| crystal | space group | system | functional | result | expt. |
|---|---|---|---|---|---|
| CdI2-type HfSe2 | - | - | HSEsol | calculated VBM–CBM gap 0.86 eV | band gap = 1.22 eV (CdI2-type layered hexagonal, single crystal, 300 K, optical absorption) |
| FePd2Pt | Pmmm | -0.8% [010] uniaxial strain | SevenNet-l3i5 (machine-learned potential) | energy relative to the unstrained structure 0.488 meV per atom; uniaxial tensile stress (negative in compression) -1.336 GPa | - |
| Al2NP | P-6m2 | - | PBE+D3(BJ) | volume per atom 16.0 Å^3/atom | - |
| CNTi2 | Cmmm | - | r²SCAN | average DOS within approximately ±0.4 eV of the Fermi level 0.294 states/eV per atom | - |
| AlGd2O6Ti | P4/mmm | - | GGA-PBEsol | volumetric mass density 7.414 g/cm^3; mean nearest-neighbour (NN) spacing 2.029 Å; a-axis length 5.345 Å; lattice parameter c 3.805 Å; average of the 12 shortest interatomic distances from the Gd site 2.679 Å | - |
| CrN3NbV | P-6 | - | GGA-PBEsol | magnetic moment 0.22 μB/atom | - |
| Lu2MgO4 | I4/mmm | pressurized to 4.5 GPa | LDA | ΔV/V -2.285 % | - |
| PdCo2MnNi4 | P-4m2 | - | PET-OMat-S (machine-learned potential) | K0 156 GPa | - |